We ran HSE on Cd2GaF7 (P21/c, #14) and found that its HSE06 Fermi surface complexity factor for electrons is 1, its smallest principal electron effective mass (HSE06) is 0.42 m₀, its m_e* (HSE06, heaviest direction) is 0.44 m₀, its minimum same-k energy spacing from the lowest conduction band to the next near the conduction band minimum in HSE06 is 1.58 eV, its assured electron Fermi-surface complexity factor N_v*K* at the HSE06 level is 1 and its assured DOS mass m_d* for electrons from HSE06 is 0.43 m₀.
When NaLaSn2(P2S6)2 (P1, #1) (gap: HSE06, wavelength: 1550, thickness: 500) is calculated with an independent-particle absorption spectrum (r2SCAN, shifted to HSE06's gap), the theoretical absorption onset relative to the band gap is 0.25 eV, the refractive index at 1550 nm is 2.56 and the optical anisotropy Δn (1550 nm) is 0.086.
We ran r2SCAN+rVV10 on Mo5Ru (10-11) (P-3m1, #164) and found that its surface energy per unit area is 3.25 J/m2.
In experiments on Mg2SiO4 (Pnma), the volume is 10.37 Å³/atom (diffraction). When Mg2SiO4 (I-42d, #122) is calculated with r2SCAN, at 300 K with vibrations, the phonon-corrected volume V at 300 K from the r2SCAN meta-GGA is 11.11 Å^3/atom.